At the DFT (r2SCAN) level, Pt4GeV (P-6m2) (+2.4% biaxial strain in the (0001) plane, other dimensions held) shows a calculated bandgap energy of 0.0 eV.

According to DFT (LDA), HfO<sub>4</sub>Sn (Cmmm, orthorhombic) has a calculated bandgap energy of 2.0 eV.

According to rSCAN, N<sub>3</sub>TiVZr (P-3m1, trigonal) (P-3m1 chemical order, 33% hetero-pairs) has a calculated bandgap energy of 0.0 eV.

According to revPBE, MgO<sub>2</sub>Zn (P4/mmm, tetragonal) (-3% [110] uniaxial strain) has a calculated bandgap energy of 1.7 eV. Experimentally, Mg0.5Zn0.5O (alloy) has a band gap of 4.5 eV (film, metastable solid solution).

At the PW91 level, AsGaInSb (R3m, rhombohedral) shows a calculated bandgap energy of 0.0 eV.

According to DFT (LDA), MoS<sub>2</sub>Se<sub>2</sub>W (P3m1, trigonal) (under +3.6% shear between [11-20] and [0001]) has a calculated bandgap energy of 0.6 eV. Experimentally, MoS2Se2W (alloy, P63/mmc) has an optical gap of 1.74 eV (nanostructure, UV-Vis absorbance).

According to PBE+D3(BJ), S<sub>5</sub>Se<sub>3</sub>W<sub>4</sub> (Pm, monoclinic) (Pm chemical order, 25% hetero-pairs) has a calculated bandgap energy of 0.8 eV.

At the HSE06@PBE level, Ge<sub>3</sub>N<sub>8</sub>Zr<sub>3</sub> (R3, rhombohedral) shows a calculated bandgap energy of 3.2 eV.

At the PBEsol+D3(BJ) level, CaCdSi2O6 (C2/c) shows a calculated bandgap energy of 3.6 eV.

At the DFT (PBEsol) level, a free-standing 2D crystal of gallium telluride (under an in-plane biaxial strain of +0.75%) shows a calculated bandgap energy of 1.5 eV.

According to DFT (PBE), MgPbS<sub>2</sub> (P3m1, trigonal) has a calculated bandgap energy of 1.2 eV.

At the DFT (LDA) level, HfO<sub>8</sub>Ti<sub>3</sub> (C2/m, monoclinic) shows a calculated bandgap energy of 1.8 eV.